Simulation summary

DFT (PBE) run on rock-salt HfC (space group Fm-3m) finished: DOS within ~0.2 eV of EF = 0.141 states/eV per atom, direction-averaged Drude plasma frequency = 3.541 eV, direction-averaged ρλ = 27.43 10⁻¹⁶ Ω m²
DFT (PBEsol) run on trigonal Pd2Cd3 (space group P-3m1), using the Pd2In3 cell parameters finished: DOS within ~0.2 eV of EF = 0.387 states/eV per atom
r2SCAN+rVV10 run on InGaSb2 (space group P4/mmm) finished: DOS within ~0.2 eV of EF = 0.576 states/eV per atom
DFT (PBEsol) run on hexagonal trinickel phosphide (space group P6322) finished: DOS within ~0.2 eV of EF = 0.401 states/eV per atom
DFT (r2SCAN) run on trigonal TaVN (space group P3m1) finished: DOS within ~0.2 eV of EF = 0.488 states/eV per atom, average band velocity magnitude at EF = 4.716 10⁵ m/s, Hill shear modulus = 132.3 GPa, Young's modulus (Voigt–Reuss–Hill average) = 340.7 GPa, C11 = 480.1 GPa, C12 = 127.3 GPa
DFT (r2SCAN) run on AlB2-type TaB2 (space group P6/mmm), at 9 GPa finished: DOS within ~0.2 eV of EF = 0.308 states/eV per atom, average band velocity magnitude at EF = 9.274 10⁵ m/s
DFT (PBE) run on B32 LiGa (remark: doubtful) finished: DOS within ~0.2 eV of EF = 0.128 states/eV per atom, direction-averaged Drude plasma frequency = 2.943 eV
DFT (PBE) run on antifluorite dirhodium phosphide finished: DOS within ~0.2 eV of EF = 0.321 states/eV per atom, average band velocity magnitude at EF = 8.510 10⁵ m/s
DFT (PBE) run on cubic TiTaMo2 (space group Fm-3m) finished: DOS within ~0.2 eV of EF = 1.204 states/eV per atom, average band velocity magnitude at EF = 4.868 10⁵ m/s
DFT (PBEsol) run on hexagonal molybdenum phosphide finished: DOS within ~0.2 eV of EF = 0.384 states/eV per atom, average band velocity magnitude at EF = 6.312 10⁵ m/s, Hill shear modulus = 145.6 GPa, Young's modulus (Voigt–Reuss–Hill average) = 362.9 GPa, C11 = 365.8 GPa, C12 = 131.2 GPa
DFT (LDA) run on tetragonal HfTaC2 (space group P4/mmm) finished: DOS within ~0.2 eV of EF = 0.267 states/eV per atom, average band velocity magnitude at EF = 7.893 10⁵ m/s
DFT (PBEsol) run on blue gold (AuIn2), under biaxial strain of -3% in the (001) plane finished: DOS within ~0.2 eV of EF = 0.333 states/eV per atom, average band velocity magnitude at EF = 11.44 10⁵ m/s, direction-averaged Drude plasma frequency = 7.519 eV, Drude plasma frequency for light polarized in the basal plane = 7.371 eV, intraband plasma frequency ωp (E ∥ c) = 7.806 eV, direction-averaged ρλ = 11.08 10⁻¹⁶ Ω m²
DFT (r2SCAN) run on LaRuGa (space group P4/nmm), on the lattice of LaRuSi finished: DOS within ~0.2 eV of EF = 0.733 states/eV per atom, direction-averaged Drude plasma frequency = 2.763 eV, Drude plasma frequency for light polarized in the basal plane = 2.931 eV, intraband plasma frequency ωp (E ∥ c) = 2.392 eV, direction-averaged ρλ = 20.62 10⁻¹⁶ Ω m², in-plane ρ0 × λ (⊥ c) = 18.26 10⁻¹⁶ Ω m²
DFT (PBEsol) run on tetragonal NiCuAl (space group I4mm) finished: DOS within ~0.2 eV of EF = 0.446 states/eV per atom, average band velocity magnitude at EF = 6.587 10⁵ m/s, C11 = 170.9 GPa, C12 = 174.8 GPa, C13 = 148.5 GPa, C33 = 211.3 GPa
PBE+D3(BJ) run on tetragonal NaAlSi (space group P4/nmm), under biaxial strain of -1% in the (001) plane finished: DOS within ~0.2 eV of EF = 0.148 states/eV per atom, strain energy Es = 1.606 meV atom⁻¹, mean in-plane stress σ∥ (positive = tensile) = -1.227 GPa
DFT (PBEsol) run on rocksalt zirconium carbide finished: DOS within ~0.2 eV of EF = 0.154 states/eV per atom, average band velocity magnitude at EF = 5.585 10⁵ m/s, direction-averaged Drude plasma frequency = 3.169 eV, direction-averaged ρλ = 31.45 10⁻¹⁶ Ω m²
PW91 run on tetragonal ZrVC2 (space group P4/mmm) finished: DOS within ~0.2 eV of EF = 0.473 states/eV per atom, average band velocity magnitude at EF = 4.030 10⁵ m/s
GFN1-xTB (tight binding) run on trigonal MoSi3C4 (space group P3m1) finished: DOS within ~0.2 eV of EF = 0.323 states/eV per atom
DFT (r2SCAN) run on titanium nitride, under uniaxial strain of +2.4% in the [111] direction, other dimensions fixed finished: DOS within ~0.2 eV of EF = 0.422 states/eV per atom, average band velocity magnitude at EF = 7.062 10⁵ m/s, direction-averaged Drude plasma frequency = 7.675 eV, Drude plasma frequency for light polarized in the basal plane = 7.759 eV, intraband plasma frequency ωp (E ∥ c) = 7.504 eV, direction-averaged ρλ = 6.100 10⁻¹⁶ Ω m² [experimental value: unstrained TiN (Fm-3m): plasma energy = 7 eV]
DFT (PBE) run on trigonal TaNbC (space group P3m1) finished: DOS within ~0.2 eV of EF = 0.296 states/eV per atom, average band velocity magnitude at EF = 3.496 10⁵ m/s
DFT (PBEsol) run on WC-type niobium nitride (space group P-6m2), under biaxial strain of -1% in the (11-20) plane finished: DOS within ~0.2 eV of EF = 0.121 states/eV per atom, direction-averaged Drude plasma frequency = 1.805 eV, direction-averaged ρλ = 51.42 10⁻¹⁶ Ω m², strain energy Es = 5.187 meV atom⁻¹, mean in-plane stress σ∥ (positive = tensile) = -7.793 GPa [experimental value: NbN (Fm-3m): plasma energy = 8.89 eV (film, Drude-Lorentz fit to a published dielectric function)]
DFT (r2SCAN) run on hexagonal HfTaN2 (space group P-6m2) finished: DOS within ~0.2 eV of EF = 0.318 states/eV per atom, average band velocity magnitude at EF = 4.999 10⁵ m/s, direction-averaged Drude plasma frequency = 4.471 eV, Drude plasma frequency for light polarized in the basal plane = 3.651 eV, intraband plasma frequency ωp (E ∥ c) = 5.772 eV, direction-averaged ρλ = 13.46 10⁻¹⁶ Ω m²
DFT (PBEsol) run on trigonal GaSbBP3 (space group P3m1), using the GaAlBP3 cell parameters finished: DOS within ~0.2 eV of EF = 0.509 states/eV per atom
RPBE run on CsCl-type ruthenium aluminide finished: DOS within ~0.2 eV of EF = 0.833 states/eV per atom, average band velocity magnitude at EF = 5.342 10⁵ m/s, direction-averaged Drude plasma frequency = 7.590 eV, direction-averaged ρλ = 5.677 10⁻¹⁶ Ω m²
revTPSS run on trigonal TiHfCP (space group P3m1) finished: DOS within ~0.2 eV of EF = 0.580 states/eV per atom, average band velocity magnitude at EF = 3.004 10⁵ m/s
LDA (VWN) run on D019 Ti3Sn (space group P63/mmc) finished: DOS within ~0.2 eV of EF = 1.065 states/eV per atom
optB88-vdW run on TiAlN2 (space group P-4m2) finished: DOS within ~0.2 eV of EF = 0.573 states/eV per atom, average band velocity magnitude at EF = 2.978 10⁵ m/s
DFT (LDA) run on tetragonal TiRhCoAl (space group P4mm) finished: DOS within ~0.2 eV of EF = 0.632 states/eV per atom, average band velocity magnitude at EF = 2.703 10⁵ m/s
DFT (PBEsol) run on rhombohedral Au5Ag (space group R32) finished: DOS within ~0.2 eV of EF = 0.308 states/eV per atom, direction-averaged Drude plasma frequency = 8.051 eV, Drude plasma frequency for light polarized in the basal plane = 8.102 eV, intraband plasma frequency ωp (E ∥ c) = 7.946 eV, direction-averaged ρλ = 9.121 10⁻¹⁶ Ω m², in-plane ρ0 × λ (⊥ c) = 8.958 10⁻¹⁶ Ω m²
DFT (PBEsol) run on hexagonal CaCu5 (space group P6/mmm) finished: DOS within ~0.2 eV of EF = 0.434 states/eV per atom, direction-averaged Drude plasma frequency = 6.534 eV, Drude plasma frequency for light polarized in the basal plane = 5.690 eV, intraband plasma frequency ωp (E ∥ c) = 7.958 eV, direction-averaged ρλ = 9.255 10⁻¹⁶ Ω m², in-plane ρ0 × λ (⊥ c) = 11.44 10⁻¹⁶ Ω m²
WC run on tetragonal TaW2 (space group I4/mmm) finished: DOS within ~0.2 eV of EF = 0.374 states/eV per atom, average band velocity magnitude at EF = 8.400 10⁵ m/s
revPBE run on tetragonal TiRu3 (space group I4/mmm), using the TiAl3 cell parameters finished: DOS within ~0.2 eV of EF = 1.338 states/eV per atom, average band velocity magnitude at EF = 3.003 10⁵ m/s